DFT results

1. CLa6O5(0 1 0) slab (C2/m), t_film = 16.4 Å: HSE06 calculated band gap 0.00 eV
2. Pd2Te3(11-20) slab (R-3m), t_film = 8.1 Å: r2SCAN mean distance to the nearest neighbour 2.618 Å, distance between the film's outermost nuclei 6.420 Å, shortest distance between two atoms 2.570 Å
3. Ta2V (P4/mmm): HSE06 density of states within about 0.4 eV of the Fermi level 1.146 states/eV per atom
4. GeKS4Y (P21), Se substitutional on S (site 3 of 4), 1 out of 16: LDA calculated widest gap near the Fermi level 2.276 eV, calculated gap between filled and empty levels 2.276 eV; vs measured: undoped GeKS4Y (P21): band gap = 3.15 eV
5. Cr2FeKO8 (C2/m): PBEsol (remark: not the ground state) largest spin moment on one atom 3.735 μB
6. Al4Cu2Ti3(1 1 0) slab (C2/m), t_film = 11.2 Å: HLE17 density of states within about 0.2 eV of the Fermi level 0.791 states/eV per atom
7. CaGaSiSr (Amm2), W substitutional on Ca, 1 out of 7: HSE06 substitution energy 4.41 eV
8. CsO8P2Ta (C2/m), N substitutional on O (site 2 of 3), 1 out of 24: r2SCAN+rVV10 net spin moment of the cell 1 μB, largest spin moment on one atom 0.549 μB
9. In2Mg (P-62m): r2SCAN formation energy -0.04 eV per atom
10. ordered In0.2Ga0.4Al0.4P(1 0 0) slab (I-4m2), t_film = 5.9 Å: PBEsol surface energy 0.93 J/m²
11. Ge7Sn5 (Cm): OFR2 (remark: doubtful: it includes the strain energy of another functional's geometry) formation energy 0.05 eV per atom
12. Al3Fe4Si(1 1 0) slab (P4/mmm), t_film = 7.9 Å: PBEsol mean distance to the nearest neighbour 2.412 Å, distance between the film's outermost nuclei 6.506 Å, shortest distance between two atoms 2.329 Å
13. NaMg2AlSe4 (I-42m): PET-MAD-S 1.6 (machine-learned potential) volume 26.4 Å³ per atom
14. Cu2GeHgS2Se2(1 1 0) slab (Fmm2), t_film = 14.0 Å: r2SCAN work function 5.03 eV
15. ordered RbInSe1.5S0.5 (Pm): SevenNet-l3i5 (machine-learned potential) bulk modulus 33 GPa
16. FeRuTi6(1 0 0) slab (I4/mmm), t_film = 8.5 Å: PBEsol work function 4.18 eV
17. Fe4Ge3Mn (Im-3m): r2SCAN calculated band gap 0.00 eV
18. AgBiMg(1 1 0) slab (F-43m), t_film = 7.0 Å: LDA work function 4.34 eV
19. Pb3Mn3P2TeO14 (P321): PBEsol+DMFT (remark: not the ground state) largest lasting moment of a d shell in the paramagnet 4.840 μB, largest instantaneous moment of a d shell 4.856 μB
20. Al2CoSi2(0 1 0) slab (C2/m), t_film = 7.3 Å: PBEsol work function 4.75 eV
21. Pt4Si4Zr3 (Immm): r2SCAN bulk modulus 198 GPa
22. B2 RuAl (Pm-3m), Rh substituting for Ru, 1 in 16: MS-PBEl density of states within about 0.4 eV of the Fermi level 0.720 states/eV per atom
23. AuMg3Zn2(1 1 0) slab (P4/mmm), t_film = 7.0 Å: HSE06 (remark: doubtful: it includes the strain energy of another functional's geometry) surface energy 0.76 J/m²
24. GeNi6Zn2 (P-62m), neutral Ni vacancy (13-fold site), 27-atom cell, chemical potentials of the pure elements: HSE06 (remark: doubtful: it includes the strain energy of another functional's geometry) formation energy 1.00 eV
25. S7TaTeW3 (P1), Br substitutional on S (site 3 of 7), 1 out of 14: LDA (remark: doubtful: it includes the strain energy of another functional's geometry) substitution energy 0.07 eV
26. Ca2PRh3 (R-3m), Pd substitutional on Rh, 1 out of 12: r2SCAN lattice constant a 5.493 Å, lattice constant c 11.57 Å, mean distance from the doped site to its 12 nearest neighbours 2.870 Å, change in volume per atom 0.569 %
27. Co2FeW (P4/mmm), Ru substitutional on Fe, 1 out of 8: PBEsol (remark: doubtful: the cells may be in different spin or electronic states, so their differences needn't come from the stated change) substitution energy 0.19 eV
28. digallium pentatelluride (C2/m): r2SCAN+D3(BJ) electron effective mass 0.42 electron masses
29. InSb3Se4Te2, sheet: r2SCAN (remark: doubtful) ionization energy 5.70 eV
30. Al3As2Ga3P4 (Cm), neutral P antisite on the Al site (next to 1 As and 3 P), 36 atoms/cell: HSE06 calculated widest gap near the Fermi level 0.749 eV, calculated gap between filled and empty levels 0.749 eV
31. Ga2InPSb2(0 1 0) slab (Cm), t_film = 4.2 Å: HSE06 calculated band gap 1.89 eV
32. CsRbK2Sr4Bi4 (I4mm): MS1 calculated band gap 0.92 eV